DFT results

As measured, Mg0.25Zn0.75Te (alloy, F-43m) has a band gap of 2.4 eV (UV-vis-NIR transmittance). According to HSE06, ordered Mg$_{0.25}$Zn$_{0.75}$Te (space group I-42m) has a calculated band gap of 2.5 eV.